When TiIr [P4/mmm] (+0.8% uniaxial strain along [110]) is calculated with DFT (PBEsol), the atomic volume is 14.6 Å³/atom. In the lab, unstrained TiIr (P4/mmm) shows a volume of 15.21 Å³/atom (diffraction).

We ran r2SCAN meta-GGA on PtMg7 [Fm-3m] and found that its E_f is -0.18 eV per atom.

We ran r2SCAN meta-GGA on orthorhombic BaO3Ti (sheared by +3.6% between the [001] and [010] axes) (remark: doubtful) and found that its hole effective mass (harmonic mean over directions) is 1.262 m_0.

When C2N2TaZr3 [R-3m] is calculated with DFT (PBEsol), the calculated bandgap energy is 0.00 eV.

When BaPb2Rh3 [P6/mmm] is calculated with DFT (PBEsol) (remark: without LO-TO splitting), the top zone-centre optical mode is 210 cm-1.

When FrHgLiTe2 [I-4m2] is calculated with r2SCAN0, the E_onset (α = 10 μm⁻¹) is 2.990 eV, the 589 nm reflectivity is 21.28 %, the 589 nm refractive index is 2.713, the imaginary refractive index (589 nm) is 0.004, the 193 nm refractive index is 2.450 and the imaginary refractive index (193 nm) is 1.745.

We ran r2SCAN+rVV10 on CoMoTiW [Imm2] and found that its magnetization M is 0.39 μ_B/atom.

We ran HSE06 hybrid DFT on LaSn [Cmcm] (sheared by +3% between the [100] and [010] axes) and found that its calculated bandgap energy is 0.00 eV.

We ran PET-OMAD-S (machine-learned potential) on AgAuTa3 [Fmm2] (ordered variant in Fmm2) and found that its atomic volume is 17.2 Å³/atom.

We ran MACE-MPA-0 (machine-learned potential) on Sb2Tl [P6/mmm] and found that its Hill shear modulus is 8.57 GPa, its Young's modulus E in the Hill approximation is 24.14 GPa, its stiffness matrix element C11 is 59.57 GPa, its stiffness matrix element C12 is 53.42 GPa, its stiffness matrix element C13 is 24.57 GPa and its stiffness matrix element C33 is 72.40 GPa.

We ran DFT-LDA on Mg4NiSc5 [P4/mmm] and found that its E_f is -0.12 eV per atom.

We ran DFT (PBEsol) on Mo6Nb [R-3m] (ε_biax = -1.2% in the (0001) plane) and found that its atomic volume is 15.4 Å³/atom.

When B2CrNb [Amm2] is calculated with MACE-MPA-0 (machine-learned potential), the E_f is -0.55 eV per atom.

When Al5RhTi4 [P4/mmm] is calculated with DFT (PBEsol), the stiffness matrix element C33 is 168.0 GPa, the stiffness matrix element C44 is 119.3 GPa, the Hill-averaged Poisson ratio is 0.257, the longitudinal sound velocity vl (polycrystalline) is 7.046 km s⁻¹, the isotropic aggregate VS is 4.029 km s⁻¹ and the Debye temperature (elastic) is 536.3 K.

When Fe3In [Pm-3n] is calculated with DFT (PBEsol), the E_f is 0.22 eV per atom.

When CaO6Sr5 [C2/m] (ε_biax = -1% in the (010) plane) is calculated with HSE06 hybrid DFT, the distance from O to its farthest first-shell neighbor is 2.624 Å and the strain perpendicular to the (010) plane is 0.642 %.

When BeHg3S4 [P-43m] (at 0.5 GPa) is calculated with DFT (PBEsol), the effective mass of electrons is 0.09 m_0.

When Al8Au [I4/mmm] (ε_biax = +1.5% in the (100) plane) is calculated with r2SCAN meta-GGA, the length of lattice vector c is 4.036 Å, the ρ_calc is 4.692 g/cc, the average distance from each atom to its closest neighbor is 2.798 Å, the shortest Al–X distance (X in the first shell) is 2.794 Å, the distance from Al to its farthest first-shell neighbor is 2.881 Å and the strain perpendicular to the (100) plane is -0.990 %.

When ScPS2 [C2/c] is calculated with DFT-LDA, the DOS near EF (about ±0.2 eV) is 0.402 states/eV per atom.

When AgAl4PtSc2 [Amm2] is calculated with r2SCAN meta-GGA, the atomic volume is 17.6 Å³/atom.

When HgRb2Se4Sn [I-42m] is calculated with DFT (PBEsol) (remark: without LO-TO splitting), the top zone-centre optical mode is 231 cm-1.

We ran DFT (PBEsol) on MgPb5Se3Te3 [P3m1] and found that its atomic volume is 29.3 Å³/atom.

We ran B1WC on S2Sn [P21/c] (ε_biax = -3% in the (100) plane) and found that its calculated bandgap energy is 3.00 eV. In the lab, unstrained S2Sn (P-3m1) shows a band gap of 2.28 eV (single crystal, 300 K, indirect, XPS and IPES).

We ran r2SCAN+D3(BJ) on As2B7InP6 [P3m1] (ε_biax = +1.6% in the (0001) plane) and found that its strain perpendicular to the (0001) plane is -0.185 %.